{"formula": "CuAu-ordered InGaSb₂", "observed": "Ga0.5In0.5Sb (alloy, F-43m): band gap = 0.34 eV", "xc": "PBE0", "remark": "doubtful: the run may have ended in a false, metastable or unconverged electronic or spin state", "theoretical electronic band gap [eV]": 0.00}
{"formula": "HfNF", "sg": "#216", "xc": "GGA-PBEsol", "electron effective mass m* [m₀]": 1.08}
{"formula": "Rb₂O₆BrCl", "sg": "#8", "xc": "SevenNet-l3i5 (machine-learned potential)", "remark": "without LO-TO splitting", "highest Γ-point phonon frequency [cm^-1]": 878}
{"formula": "SrPt₂", "sg": "#227", "xc": "r²SCAN", "V/N [A^3/atom]": 20.1}
{"formula": "KLaNBr", "sg": "R3m", "xc": "PET-OMat-S+D3(BJ) (machine-learned potential)", "remark": "without LO-TO splitting", "highest Γ-point phonon frequency [cm^-1]": 376}
{"formula": "Hf8Al4CN3", "sg": "P-3m1", "xc": "GGA-PBEsol", "V/N [A^3/atom]": 15.6}
{"formula": "TiMnSi2", "sg": "P21", "xc": "GGA-PBEsol", "density of states within about 0.2 eV of the Fermi energy [states/eV per atom]": 0.640, "spin polarization near the Fermi level [%]": 5.05, "largest local spin magnetic moment μ_spin [Bohr magnetons]": 0.584}
{"formula": "ScGa₂AlO₆", "sg": "#146", "xc": "GW (G0W0@PBE)", "theoretical electronic band gap [eV]": 5.66}
{"formula": "HfPtS₄", "sg": "#10", "case": "under biaxial strain of -1.2% in the (100) plane", "xc": "PBE+D3(BJ)", "lowest zone-center optical phonon frequency (negative if imaginary) [cm^-1]": -86.31}
{"formula": "WMoO₄", "sg": "#65", "xc": "GGA-PBE", "V/N [A^3/atom]": 11.2}
{"formula": "NiAs-type CrTe", "sg": "P63/mmc", "xc": "PET-OMat-S (machine-learned potential)", "remark": "without LO-TO splitting", "highest Γ-point phonon frequency [cm^-1]": 200}
{"formula": "WGeSi", "sg": "#12", "case": "under biaxial strain of +2.4% in the (010) plane", "xc": "PET-OMAD-S (machine-learned potential)", "E_strain [meV per atom]": 20.82, "mean in-plane stress (negative in compression) [GPa]": 9.392}
{"formula": "FeTi₂S₄", "sg": "#12", "case": "under biaxial strain of +2% in the (001) plane", "observed": "FeTi2S4 (C2/m): a = 12.943, b = 3.437, c = 5.953 Å (powder, on the paper's own axes); unstrained FeTi2S4 (heideite, C2/m): density = 3.95 g/cm³", "xc": "GGA-PBEsol", "lattice constant a [angstrom]": 12.48, "b [angstrom]": 3.385, "lattice constant c [angstrom]": 5.639, "ρ_calc [g/cc]": 4.403, "mean nearest-neighbour distance [angstrom]": 2.306, "min. S–1NN distance [angstrom]": 2.241}
{"formula": "LaLuAl₂O₆", "sg": "#164", "xc": "GGA-PBE", "electron effective mass m* [m₀]": 0.39}
{"formula": "zinc-blende SiGe", "sg": "#216", "xc": "GFN1-xTB (tight binding)", "electron effective mass m* [m₀]": 0.31}
{"formula": "La₃TiAl₂O₉", "sg": "#65", "case": "under biaxial strain of +1.6% in the (001) plane", "xc": "LAK", "net spin moment [μB per atom]": 0.06}
{"formula": "HFeSe₂", "sg": "#58", "xc": "PET-OMat-S (machine-learned potential)", "shear modulus (VRH average) [GPa]": 68.88, "Young's modulus (Voigt–Reuss–Hill average) [GPa]": 170.6}
{"formula": "ilmenite CdTiO3", "sg": "R-3", "observed": "highest zone-centre phonon = 694 cm⁻¹ (powder, Raman spectroscopy)", "xc": "GGA-PBE", "remark": "without LO-TO splitting", "highest Γ-point phonon frequency [cm^-1]": 658}
{"formula": "NaMgP", "sg": "#186", "case": "under biaxial strain of +1.5% in the (0001) plane", "xc": "LDA", "remark": "without LO-TO splitting", "highest Γ-point phonon frequency [cm^-1]": 352}
{"formula": "Au₈In₃Bi", "sg": "#187", "xc": "GGA-PBE", "E_f [eV atom⁻¹]": -0.03}
{"formula": "KScZr₂O₆", "sg": "#38", "xc": "GGA-PBEsol", "V/N [A^3/atom]": 13.9}
{"formula": "wurtzite CdTe", "sg": "P63mc", "case": "started as wurtzite", "observed": "CdTe (F-43m): formation enthalpy = -0.477 eV/atom (298 K)", "xc": "PBEsol+D3(BJ)", "E_f [eV atom⁻¹]": -0.20}
{"formula": "Li2SrTa2O7", "sg": "I4/mmm", "xc": "GGA-PBEsol", "electron effective mass m* [m₀]": 0.41}
{"formula": "LaIrGe₃", "sg": "#107", "xc": "r²SCAN", "lowest zone-center optical phonon frequency (negative if imaginary) [cm^-1]": 92.88}
{"formula": "Mn₂Tl₂O₅", "sg": "#36", "xc": "r²SCAN", "largest local spin magnetic moment μ_spin [Bohr magnetons]": 4.520}
{"formula": "Na₂TaNbO₆", "sg": "#148", "xc": "SevenNet-l3i5 (machine-learned potential)", "V/N [A^3/atom]": 12.3}
{"formula": "CoNi₂GeSi₂", "sg": "#6", "case": "under biaxial strain of +1.5% in the (001) plane", "xc": "PET-OMat-S (machine-learned potential)", "V/N [A^3/atom]": 12.1}
{"formula": "In₃AlP₂As₂", "sg": "#42", "case": "Amm2-type order, 50% pairs of dissimilar atoms", "xc": "PBE0@PBE", "theoretical electronic band gap [eV]": 2.00}
{"formula": "WMoSe₄", "sg": "#187", "case": "at a pressure of 4 GPa", "xc": "GFN1-xTB (tight binding)", "V/N [A^3/atom]": 18.1}
{"formula": "PbSb2O6-type calcium metaantimonate", "case": "under biaxial strain of +1.6% in the (101̄0) plane", "observed": "unstrained CaSb2O6 (P-31m): volume = 13.27 Å³/atom (294 K, diffraction)", "xc": "GGA-PBEsol", "V/N [A^3/atom]": 13.7}
{"formula": "ZrTaNbN3", "sg": "Imm2", "xc": "r²SCAN", "density of states within about 0.2 eV of the Fermi energy [states/eV per atom]": 0.327}
{"formula": "TiRuO₃", "sg": "#161", "case": "under biaxial strain of -2% in the (0001) plane", "xc": "GGA-PBEsol", "V/N [A^3/atom]": 9.8}